DFT-LDA run on L12 TaRh3, (1 1 1) slab, d_slab = 17.8 Å (remark: doubtful: it includes the strain energy of another functional's geometry) finished: specific surface energy = 2.91 J/m^2
DFT (PBEsol) run on Nb3W2Mo2 [R-3m], (10-11) surface, 11.5 Å film finished: density of states N(E) averaged over approximately EF ± 0.2 eV = 0.854 states/eV per atom
HSE06 hybrid DFT run on Hg2Zn4S5Se [P3m1, #156], neutral S_{Hg} (site 1 of 2), cell size N_atoms = 36 finished: calculated widest gap in the density of states around EF = 1.758 eV, calculated HOMO-LUMO gap = 1.758 eV
r2SCAN meta-GGA run on HfFe2Ge [Fm-3m, #225] finished: lowest optical-branch frequency at the BZ center (negative for an imaginary mode) = 197.4 cm⁻¹
DFT (PBEsol) run on CaTiF6 [Fm-3m, #225] finished: mean atomic volume = 17.4 Å³ per atom; vs measured: CaTiF6 (R-3m): volume = 16.99 Å³/atom (diffraction)
HSE06 hybrid DFT run on Ag2CdGeTe3S [P1, #1] finished: mean atomic volume = 29.9 Å³ per atom
DFT (PBEsol) run on chalcopyrite AgInS2 [I-42d], Na substituting for In, 1 in 8 finished: substitution energy E_sub = 1.24 eV
PET-OMAD-S (machine-learned potential) run on AgCu3 [P4/nmm, #129] finished: single-crystal elastic constant C44 = 75.37 GPa, isotropic Poisson ratio (VRH) = 0.394, polycrystalline longitudinal elastic wave velocity vl = 4.333 km s⁻¹, speed of sound (shear waves, polycrystal) = 1.814 km s⁻¹, elastic Debye temperature θD = 261.8 K
HSE12s run on Au2AgZn [P4/mmm, #123], (1 1 0) slab, d_slab = 10.4 Å (remark: doubtful) finished: vacuum work function = 4.45 eV
r2SCAN meta-GGA run on InAlAsSb [P3m1], (11-20) surface, 10.8 Å film finished: specific surface energy = 0.44 J/m^2
HSE06 hybrid DFT run on Y4OsBr4 [C2/c, #15], Re_{Os}, 1 in every 4 substituted (remark: doubtful) finished: substitution energy E_sub = 1.00 eV
DFT (PBEsol) run on P4N3Cl11 [R3, #146], As_{N}, 1 in every 6 substituted finished: calculated widest gap in the density of states around EF = 2.194 eV, calculated HOMO-LUMO gap = 2.194 eV
r2SCAN+D4 run on BiAlO3 [Pcca], (001) surface, 9.8 Å film finished: ionisation energy = 5.48 eV
r2SCAN meta-GGA run on CrFe4Rh [F-43m, #216], neutral Fe_{Rh}, 24-atom cell, μi = μi(pure element) (remark: doubtful) finished: formation energy E_f = 0.68 eV
rigid-ion Morse (force field) run on ordered MgZr0.25Ti0.75O3 [P-1, #2] finished: G_Hill = 101.8 GPa, Young's modulus (Voigt–Reuss–Hill average) = 257.8 GPa, ω_max(Γ) of the simulation cell = 861.3 cm⁻¹, isotropic Poisson ratio (VRH) = 0.266, polycrystalline longitudinal elastic wave velocity vl = 8.761 km s⁻¹, speed of sound (shear waves, polycrystal) = 4.949 km s⁻¹
HSE06 hybrid DFT run on SrO2 [Cmcm, #63] finished: formation energy per atom = -1.89 eV/atom; vs measured: SrO2 (I4/mmm): formation enthalpy = -156.4 kcal/mol (single crystal, 298 K)